DFT results

- LaYTi2O6 (P4/mmm, no. 123): r2SCAN+rVV10 computed band gap 0.00 eV
- titanium disulfide (P-3m1, no. 164), +3% biaxial strain in the (0001) plane, other dimensions held: PBE+D3(BJ) strain-induced change in total energy 15.69 meV atom⁻¹, half-trace of the in-plane stress tensor (compression negative) 4.747 GPa
- Zn4SbB3O10 (Cm), +3% uniaxial strain along [100]: DFT (PBE) maximum first-shell B–neighbour separation r_max 1.398 Å, average transverse strain -0.930 %
- Ti4CN3 (Cmmm, no. 65), +1.6% uniaxial strain along [001]: DFT (PBE) density of electronic states g(E) within roughly 0.2 eV on either side of the Fermi level 0.385 states/eV per atom, strain-induced change in total energy 3.387 meV atom⁻¹, applied uniaxial stress (σ > 0 for tension) 7.070 GPa
- MgLu (Pm-3m), on the lattice of MgDy: DFT (r2SCAN) density of electronic states g(E) within roughly 0.2 eV on either side of the Fermi level 0.920 states/eV per atom, average band velocity magnitude at EF 5.036 10⁵ m/s
- Bi2AlFeO6 (R3, no. 146): DFT (PBEsol) (remark: not the ground state) formation energy per atom -1.72 eV atom⁻¹
- Y2Ga3N5 (Immm, no. 71): DFT (PBEsol) atomic volume 11.6 A^3/atom
- AuInI4 (C2/m, no. 12), at 3 GPa: HSE06+D3(BJ) computed band gap 0.63 eV
- titanium dioxide(B), -2% biaxial strain in the (001) plane: DFT (PBEsol) unit-cell edge length a 11.93 Å, lattice parameter b 3.659 Å, c lattice constant 6.638 Å, density 3.819 g/cm3, mean nearest-neighbor separation 1.836 Å, shortest Ti–neighbor distance in the first coordination shell 1.767 Å [experiment: TiO2 (C2/m): a = 12.197, b = 3.754, c = 6.535 Å (on the paper's own axes); unstrained TiO2 (TiO2(B), monoclinic, C2/m): density = 3.73 g/cm³]
- MgZnSnO4 (Imma, no. 74): SevenNet-0 (machine-learned potential) lowest ω_opt(Γ) (< 0 if imaginary) 71.40 cm^-1
- trigonal Se (P3221): PET-OMat-S (machine-learned potential) (remark: without LO-TO splitting) highest-frequency Γ mode without LO–TO splitting 226 cm^-1 [experiment: highest zone-centre phonon = 233 cm⁻¹ (trigonal, vibrational spectroscopy)]
- TiTa (Cmmm): SCAN (remark: doubtful: it includes the strain energy of another functional's geometry) structural energy difference relative to the P-6m2 form -102.2 meV atom⁻¹
- PbSb2O6-type strontium metaantimonate, -2% uniaxial strain along [0001]: PBE+D3(BJ) strain-induced change in total energy 1.456 meV atom⁻¹, applied uniaxial stress (σ > 0 for tension) -1.464 GPa
- Cs4InNbBr12 (R-3m, no. 166), -0.8% uniaxial strain along [11-20]: DFT (PBE) (remark: doubtful) average electron effective mass 2.69 m0
- CoPd3Ge2Si2 (Pm), at 9 GPa: DFT (PBEsol) density of electronic states g(E) within roughly 0.2 eV on either side of the Fermi level 0.280 states/eV per atom
- In4PAs2Sb (Pm): PBE+D3 atomic volume 29.4 A^3/atom
- ScNbP2 (Pmc21, no. 26): MS2 computed band gap 0.00 eV
- Mo4Se7S, two-dimensional crystal, +1% biaxial strain in its plane: HSE06@PBE computed minimum direct band gap 1.963 eV
- CoNiAl2 (Cmmm, no. 65), -0.5% biaxial strain in the (001) plane: DFT (PBEsol) atomic volume 11.5 A^3/atom
- wurtzite CdS (P63mc), +1% uniaxial strain along [11-20]: DFT (PBEsol) lowest ω_opt(Γ) (< 0 if imaginary) 41.71 cm^-1
- lithium niobate-type magnesium titanate: DFT (PBE) C13 83.64 GPa, C33 249.1 GPa, C44 63.61 GPa, Poisson's ratio νH in the Hill approximation 0.288, vL (polycrystal) 8.239 km s⁻¹, polycrystalline shear wave velocity 4.499 km s⁻¹ [experiment: MgTiO3 (ilmenite structure, R-3): longitudinal speed of sound = 8.38 km/s (polycrystal), transverse speed of sound = 4.49 km/s (polycrystal)]
- LaCuS2 (P21/c, no. 14), at 16 GPa: DFT (PBEsol) atomic volume 16.9 A^3/atom [experiment: LaCuS2 (P21/c) at ambient pressure: volume = 20.86 Å³/atom (diffraction)]
- zhangpeishanite (BaFCl), at 2 GPa: HSE06@PBE computed band gap 6.81 eV
- ScInN2 (P-6m2, no. 187), +3.6% uniaxial strain along [0001]: PET-OMat-S (machine-learned potential) (remark: without LO-TO splitting) highest-frequency Γ mode without LO–TO splitting 545 cm^-1